First-principles data

We ran HSE06@PBE on GeSi3O8 in C2/m ((100)-plane biaxial strain: +0.75%) and found that its calculated band gap is 5.8 eV.
When MoO3 in Pm-3m is calculated with PET-MAD-S 1.6 (machine-learned potential), the polycrystalline shear modulus in the Voigt-Reuss-Hill approximation is 109.3 GPa, the E_Hill is 279.8 GPa, the elastic stiffness constant C11 is 534.1 GPa, the elastic stiffness constant C12 is 50.15 GPa, the elastic stiffness constant C44 is 60.03 GPa and the isotropic Poisson ratio (VRH) is 0.280.
We ran r²SCAN on GaPO4 in I-4 (+1.2% uniaxial strain along [110]) and found that its electron effective mass m* is 0.55 m0.
When Zr2CN in P4/mmm (+3% uniaxial strain along [001]) is calculated with MACE-MPA-0 (machine-learned potential) (remark: without LO-TO splitting), the highest Γ-point phonon frequency is 404 cm⁻¹.
When AsNbO4 in Pna21 (uniaxial [001] strain of +2.4%) is calculated with PBE, the electron effective mass m* is 2.48 m0.
We ran LDA on InB3N3P in Pmm2 and found that its ΔH_f is -0.2 eV per atom.
When MgZn3S4 in Pm is calculated with PET-OMat-S (machine-learned potential), the atomic volume is 21 Å3/atom.
When Ni4MnCu3 in I4/mmm (+1.5% biaxial strain in the (001) plane, other dimensions held) is calculated with PBE, the net spin moment is 0.6 μ_B/atom.
When α-Mg3Sb2 (-3% biaxial strain parallel to (10-10), zero out-of-plane strain) is calculated with PW91, the lowest zone-centre optic mode frequency (negative when imaginary) is 82.04 cm⁻¹.
We ran SCAN on YAlN2 in P3m1 and found that its electron effective mass m* is 0.26 m0.
We ran PBEsol on Ti5CN4 in I4/m and found that its density of states N(E) averaged over approximately E_F ± 0.2 eV is 0.372 states/eV per atom.
We ran LDA on 4H-ZnS in P63mc and found that its atomic volume is 19 Å3/atom. Measurements on it find a volume of 19.81 Å³/atom (4-layer polytype, diffraction).